TlBiCl6 [R-3m] by PBEsol (remark: doubtful) -> hole mass (harmonic mean over directions) 1.869 m_e
CaC2N2S2 [C2/c] by PBEsol -> formation energy -0.43 eV/atom
CrFCl2 [Immm] by LDA -> largest spin moment on one atom 2.692 μB, magnetocrystalline anisotropy (positive for an easy axis) 0.017 meV/atom, magnetocrystalline anisotropy per volume (positive for an easy axis) 0.148 MJ/m³, orbital moment of the most magnetic element -0.045 μB
C6H12P2O8 [P-1] by r²SCAN (remark: doubtful: it includes the strain energy of another functional's geometry) -> formation energy -0.65 eV/atom
BaMgGa4 [P6/mmm] by PET-OMAD-S (machine-learned potential) -> lowest optical phonon at the zone centre (negative if imaginary) 60.03 cm⁻¹
Ag2ZnF4 [I4/mmm] by SG4 -> mean electron effective mass 0.39 m_e
NaPdTl2F6 [I4/mmm] by SevenNet-0 (machine-learned potential) -> lowest optical phonon at the zone centre (negative if imaginary) -35.40 cm⁻¹
SrMoO4 [I4_1/amd] by r²SCAN+rVV10 -> formation energy -2.79 eV/atom; vs measured: SrMoO4 (I41/a): formation enthalpy -370 kcal/mol (298 K)
ScAuV2O7 [C2] by r²SCAN-L -> mean electron effective mass 3.05 m_e
Ba2Au5BiSb2 [P-4m2] by r²SCAN -> density 10.15 g/cm³, mean distance to the nearest neighbour 2.935 Å, lattice constant a 4.904 Å, lattice constant c 11.64 Å, mean distance from the Bi site to its 4 nearest neighbours 3.054 Å
Ru2Al3 [I4/mmm] by HSEsol -> density of states within about 0.2 eV of the Fermi level 0.188 states/eV per atom
In2Al4As5Sb [P3m1] by B3LYP -> calculated smallest direct gap 1.582 eV
HfSnTeS3, sheet by PBEsol (remark: doubtful) -> work function 5.57 eV
TaMnPd6 [P-6m2] by HSE06 -> density of states within about 0.2 eV of the Fermi level 0.237 states/eV per atom, spin polarisation near the Fermi level -3.20 %, largest spin moment on one atom 4.492 μB
Ga5AlN3P3 [P3m1] by PET-MAD-S 1.6 (machine-learned potential) (remark: without LO-TO splitting) -> highest zone-center phonon frequency 632 cm-1
Be4FeSi [F-43m] by PBEsol -> formation energy -0.28 eV/atom
CoNi5Ir [I4mm] by PET-OMat-S (machine-learned potential) -> shear modulus (Hill average) 99.29 GPa, Young's modulus (Hill average) 257.6 GPa, elastic constant C11 361.6 GPa, elastic constant C12 123.2 GPa, elastic constant C13 172.0 GPa, elastic constant C33 258.1 GPa
GeSn4S2Te3 [I4/mmm] by HSE06 -> formation energy -0.18 eV/atom
NaBiS2 [I4_1/amd], under uniaxial strain of -0.5% in the [110] direction by PBEsol -> energy relative to the unstrained cell 0.139 meV/atom, uniaxial stress, positive in tension -0.362 GPa
MnGa2 [P4/mmm] by optPBE-vdW -> calculated band gap 0.00 eV
Ni [I4/mmm] by CHGNet 0.3.0 (machine-learned potential) -> volume 10.9 Å³/atom; vs measured: Ni (Fm-3m): volume 10.94 Å³/atom (293 K, diffraction)
Sc2TiZnN [P4/mmm] by LDA -> density of states within about 0.2 eV of the Fermi level 0.503 states/eV per atom
PdCuAuIn [Pmmm] by vdW-DF2 -> density of states within about 0.2 eV of the Fermi level 0.445 states/eV per atom, mean Fermi velocity 7.002 10⁵ m/s
Sr4Ti3O10 [I4/mmm], at 12 GPa by M06-2X -> calculated band gap 6.97 eV; vs measured: Sr4Ti3O10 (I4/mmm): band gap 3.39 eV (film, 49.3 nm, in the basal plane, ellipsometry and reflectivity)
Mg2Al2Se5 [P-3m1] by LDA -> hole mass (harmonic mean over directions) 0.583 m_e
Na2Li2SrP2 [R-3m] by HSE06 -> calculated band gap 1.81 eV
CoRu3Cu4 [P4mm] by r²SCAN (remark: doubtful: two programs disagree under PBEsol) -> extinction coefficient at 589 nm 5.108, extinction coefficient at 193 nm 2.021
δ-WN [P-6m2], +4.5% uniaxial strain along [0001] by r²SCAN -> density of states within about 0.2 eV of the Fermi level 0.527 states/eV per atom, mean Fermi velocity 7.140 10⁵ m/s, energy relative to the unstrained cell 30.99 meV/atom, uniaxial stress, positive in tension 23.31 GPa
In3P2As [I4/mmm] by AM05 -> calculated band gap 0.00 eV
CaAu4Bi2 [R-3m] by SOGGA -> formation energy -0.16 eV/atom
Ni2Pd2Au3In2 [P1], P1 site ordering by HSE06 (remark: doubtful: it includes the strain energy of another functional's geometry) -> formation energy -0.26 eV/atom
Cu2Pt [P-3m1] by r²SCAN -> bulk modulus 194 GPa